First-principles data

SnPtSe4 (No. 10), sheet, thickness 1 layer by PET-MAD-S 1.6 (machine-learned potential) (remark: doubtful: it includes the strain energy of another functional's geometry) -> ΔHf -0.41 eV per atom
(11-20)-oriented ordered In0.5Ga0.5N surface (No. 156), d_slab = 5.0 Å by HSE06@PBE -> theoretical bandgap 1.62 eV; vs experiment: In0.5Ga0.5N (alloy, wurtzite, P63mc): band gap 1.75 eV (film, 295 K, optical absorption)
C, Si at a substitutional site in a sheet, 1.85% Si-doped by PBE (remark: doubtful) -> work function Φ 4.22 eV
MgSnN2 (P-6m2), S substituting for N (next to 3 Mg and 2 Sn), 1 in 16 by revPBE -> near-Fermi-level density of states (DOS, window half-width ≈ 0.4 eV) 0.048 states/eV per atom
(1 0 0)-oriented ZrCuSiP surface (No. 129), d_slab = 5.3 Å by PBEsol -> theoretical bandgap 0.00 eV
TiHfCN (R3m), (11-20) surface, 4.7 Å film by PBEsol -> work function Φ 3.59 eV
Nb3MoS8 (No. 8), sheet, thickness 1 layer by PBE+D3(BJ) -> near-Fermi-level density of states (DOS, window half-width ≈ 0.2 eV) 0.509 states/eV per atom
HfSSe, neutral Hf vacancy (next to 4 S and 2 Se) in a sheet, 36-atom cell by HSE06 -> theoretical largest energy gap near the Fermi level 1.121 eV, theoretical highest occupied to lowest unoccupied eigenvalue gap 0.000 eV, largest local magnetic moment (spin contribution) 0.448 μB
wurtzite InN (P63mc), (11-20) surface, 3.5 Å film by PBE -> E_vac − E_CBM 4.11 eV; vs experiment: InN (P63mc): electron affinity 5.7 eV
TaWMo2Si8 (No. 35) by PBEsol -> near-Fermi-level density of states (DOS, window half-width ≈ 0.4 eV) 0.237 states/eV per atom, Voigt–Reuss–Hill shear modulus 166.2 GPa, Young's modulus (Voigt–Reuss–Hill average) 396.6 GPa, Voigt-Reuss-Hill Poisson ratio ν_VRH 0.193, aggregate compressional wave velocity VP 7.408 km/s, transverse acoustic velocity vT in polycrystalline form 4.570 km/s
ordered HfTe0.25S1.75, sheet by revPBE -> E_vac − E_CBM 4.88 eV
Ta3NbO10 (P1) by PBEsol -> mean nearest-neighbour (NN) distance of tantalum for a coordination number of 6 1.998 angstrom
ordered W0.5Mo0.5O3 (No. 99), Ta dopant on a Mo site, substituted fraction x = 1/4 by PBE -> substitution energy E_sub -1.35 eV
(1 1 0)-oriented MoRuSi surface (No. 216), d_slab = 6.1 Å by PBEsol -> work function Φ 4.39 eV
InGa2Al3Te6, Zn dopant on a Ga site in a sheet, substituted fraction x = 1/6 by PBE (remark: doubtful) -> work function Φ 4.83 eV
alpha-Co by PBE -> a 2.497 angstrom, unit cell dimension c 4.035 angstrom, ρ 8.986 g/cm^3, mean nearest-neighbour distance 2.479 angstrom, minimum interatomic distance 2.479 angstrom; vs experiment: a = 2.507, c = 4.072 Å (hcp, 298 K), density 8.9 g/cm³ (α, hcp, 293 K)